First-principles data

Crystal	Space group	Method	Electrical resistivity at 300 K [uOhm cm]	measured
TaW	Imma	PBEsol+SOC	7	-
LaRhSi2	Cmcm	r2SCAN	38	-
BaSrPd2In4	Amm2	r2SCAN	27	-
ScTe2	Immm	PBEsol+SOC	35	-
β-MoGe2	I4/mmm	r2SCAN	27	MoGe2 (phase not stated): resistivity = 153 μΩ cm
ZrTi2Ni9	R-3m	r2SCAN	22	-
LaPtGe	I4_1md	PBEsol+SOC	130	-
CrB-type NbB	-	r2SCAN	10	resistivity = 64.5 μΩ cm (293 K, compiled value from a 1956 measurement)
Y2FeRu3	R-3m	PBEsol	45	-
ZrMoGe	Pnma	r2SCAN	40	-
2H-AgNiO2	P6_3/mmc	PBEsol	150	-
ThSi2-type BaGe2	-	r2SCAN	110	-
NaZr2AsTe2	R-3m	PBEsol+SOC	83	-
FePt2	I4/mmm	PBEsol	4	-
Zr3S	Cmcm	r2SCAN	67	-
ScNbB4	Immm	r2SCAN	8	-
LaIr2GeSi	I4mm	PBEsol+SOC	22	-
FeIr4	I4/m	PBEsol	28	FeIr4 (alloy, Fm-3m): resistivity = 21.2 μΩ cm (295 K, dc four-probe)
PrTl	Pm-3m	r2SCAN	38	-
FeB-type HfSi	Pnma	r2SCAN	18	-
In3SbTe2	Immm	PBEsol+SOC	16	-
MnAu	P4/mmm	PBEsol	21	-
NiPt3Si4	P2_1/m	r2SCAN	23	-
Pd5TlP	P4/mmm	PBEsol+SOC	13	-